First-principles data

We ran r2SCAN+U+rVV10 on Ca₃VBr₈ (calcium vanadium bromide) [R3̄m] and found that its magnetic moment is 0.00 Bohr magnetons per atom.
When Cs₄YNp₃S₈ (cesium yttrium neptunium sulfide) [R3̄m] is calculated with r2SCAN+rVV10, the magnetic moment is 0.75 Bohr magnetons per atom.
When LiCeTe₂ (lithium cerium telluride) [R3̄m] is calculated with r2SCAN+rVV10, the magnetic moment is 0.00 Bohr magnetons per atom.
When Ni₂O₅P [Pnma] is calculated with r2SCAN+U, the magnetic moment is 0.38 Bohr magnetons per atom.
When Sr5Ca2 [C2/m] is calculated with r2SCAN meta-GGA, the magnetic moment is 0.16 Bohr magnetons per atom.
We ran r2SCAN+U on CsLiNpO₃ (cesium lithium neptunium oxide) [Cmcm] and found that its magnetic moment is 0.00 Bohr magnetons per atom.
We ran r2SCAN meta-GGA on Mn5Si [C2/m] and found that its magnetic moment is 0.09 Bohr magnetons per atom.
We ran r2SCAN+rVV10 on Ba5RhP [P21/m] and found that its magnetic moment is 0.00 Bohr magnetons per atom.
When intermetallic WNiRh₆ [C2/m] is calculated with r2SCAN meta-GGA, the magnetic moment is 0.09 Bohr magnetons per atom.
When Fe₁₅GaGe₄ (iron gallium germanide) [P4/mmm] is calculated with r2SCAN meta-GGA, the magnetic moment is 1.91 Bohr magnetons per atom.
We ran r2SCAN meta-GGA on intermetallic UAu₂ [P6/mmm] and found that its magnetic moment is 0.00 Bohr magnetons per atom.
When EuInI₃ (europium indium iodide) [Cmcm] is calculated with r2SCAN+rVV10, the magnetic moment is 1.40 Bohr magnetons per atom.
When Cs5As2Cl2 [Cmce] is calculated with r2SCAN+rVV10, the magnetic moment is 0.00 Bohr magnetons per atom.
When Cu3Se2 [P-421m] is calculated with r2SCAN meta-GGA, the magnetic moment is 0.11 Bohr magnetons per atom.
When intermetallic EuFe₄Al₈ [I4/mmm] is calculated with r2SCAN meta-GGA, the magnetic moment is 0.07 Bohr magnetons per atom.
We ran r2SCAN+rVV10 on K₂CoS₂ (potassium cobalt sulfide) [Ibam] and found that its magnetic moment is 0.00 Bohr magnetons per atom.
When intermetallic La₅Cu₂Bi [I4/mcm] is calculated with r2SCAN meta-GGA, the magnetic moment is 0.06 Bohr magnetons per atom.
When RbBe₂NpCl₈ (rubidium beryllium neptunium chloride) [R3̄] is calculated with r2SCAN+rVV10, the magnetic moment is 0.33 Bohr magnetons per atom.
When Tl₃MnPa₂S₆ (thallium manganese protactinium sulfide) [C2/m] is calculated with r2SCAN+rVV10, the magnetic moment is 0.00 Bohr magnetons per atom.
When GdSi (gadolinium monosilicide) [Pnma] is calculated with r2SCAN meta-GGA, the magnetic moment is 0.00 Bohr magnetons per atom. In the lab, it shows a saturation moment per atom of 3.65 μB (single crystal, in a saturating field, 4.2 K, pulsed-field magnetization up to 40 T).
When YZrGe (yttrium zirconium germanide) [I4/mmm] is calculated with r2SCAN meta-GGA, the magnetic moment is 0.25 Bohr magnetons per atom.
We ran r2SCAN+rVV10 on C₁₃H₈Cu₂N₃O₄ [Cc] and found that its magnetic moment is 0.00 Bohr magnetons per atom.
When RhCs₂Br₄F₂ [I4/mmm] is calculated with r2SCAN+rVV10, the magnetic moment is 0.11 Bohr magnetons per atom.
We ran r2SCAN meta-GGA on intermetallic Ti₂AgIn₃ [P4/mmm] and found that its magnetic moment is 0.00 Bohr magnetons per atom.